| compound | space group | case | experiment | theory | remark | highest zone-center phonon frequency [cm-1] |
|---|---|---|---|---|---|---|
| zinc-blende HgSe | F-43m | +1.5% biaxial strain in the (001) plane | unstrained HgSe (F-43m): highest zone-centre phonon = 132 cm⁻¹ (far-infrared reflectivity) | Stillinger-Weber (force field) | without LO-TO splitting | 215 |